First-principles data

Formula	Space group	System	Method	V/N [Å³ per atom]	expt.
hexagonal SiO₂	P6₂22	+2.4% uniaxial strain along [0001]	MACE-MPA-0 (machine-learned potential)	14	unstrained SiO2 (P6222): volume 13.23 Å³/atom (diffraction)